alpha-Ti
functional: OFR2
incompressibility: 121 GPa
measured: bulk modulus = 107.3 GPa (α (hcp), 298 K, derived from measured elastic constants)

Er (space group P63/mmc)
functional: revPBE
incompressibility: 42 GPa
measured: bulk modulus = 41.1 GPa (298 K, isothermal)

cubic perovskite BaTiO3
functional: r²SCANh
incompressibility: 188 GPa
measured: bulk modulus = 200 GPa (cubic perovskite)

eitelite Na2Mg(CO3)2
functional: HSE06, Reuss's bound, as under hydrostatic pressure
incompressibility: 65 GPa
measured: bulk modulus = 68.6 GPa (single crystal, synchrotron single-crystal XRD in a diamond-anvil cell)

permingeatite (Cu3SbSe4)
functional: optB86b-vdW
incompressibility: 63 GPa

monoclinic ZrO2
functional: optB88-vdW, Reuss's bound, as under hydrostatic pressure
incompressibility: 157 GPa
measured: bulk modulus = 187 GPa (single crystal, average of single-crystal elastic constants from Brillouin scattering)

Y3Al5O12 garnet
functional: HSE
incompressibility: 186 GPa
measured: bulk modulus = 187 GPa (garnet, single crystal, from measured elastic constants, Brillouin scattering)

A15 Nb3Sn (space group Pm-3n)
functional: revPBE+D3
incompressibility: 183 GPa
measured: bulk modulus = 160 GPa (300 K)

rutile NiF2 (space group P4_2/mnm)
functional: HSE
incompressibility: 118 GPa
measured: bulk modulus = 120.7 GPa (adiabatic)

corundum-type Cr2O3
functional: HSE
incompressibility: 239 GPa
measured: bulk modulus = 224 GPa (corundum)

rhombohedral Ca2N (space group R-3m)
functional: revPBE
incompressibility: 33 GPa
measured: bulk modulus = 45 GPa (synchrotron powder XRD in a diamond-anvil cell at room temperature)

hexagonal ReB2
functional: HSEsol
incompressibility: 380 GPa
measured: bulk modulus = 383 GPa (hexagonal ReB2 type, 295 K, resonant ultrasound spectroscopy)

tetragonal DyVO4 (space group I4_1/amd)
functional: SCAN
incompressibility: 149 GPa
measured: bulk modulus = 118 GPa (powder, high-pressure X-ray diffraction in boron nitride)

orthorhombic CeNiC2 (space group Amm2)
functional: PBEsol, Reuss's bound at 300 K, on the crystal relaxed again in that
incompressibility: 152 GPa

hexagonal Mn3Sn (space group P6_3/mmc)
functional: r²SCANh
incompressibility: 70 GPa
measured: bulk modulus = 64.5 GPa (hexagonal kagome, antiferromagnetic, single crystal, 300 K, resonant ultrasound spectroscopy)

layered LiCoO2 (space group R-3m)
functional: HSEsol, Reuss's bound, as under hydrostatic pressure
incompressibility: 169 GPa
measured: bulk modulus = 149.2 GPa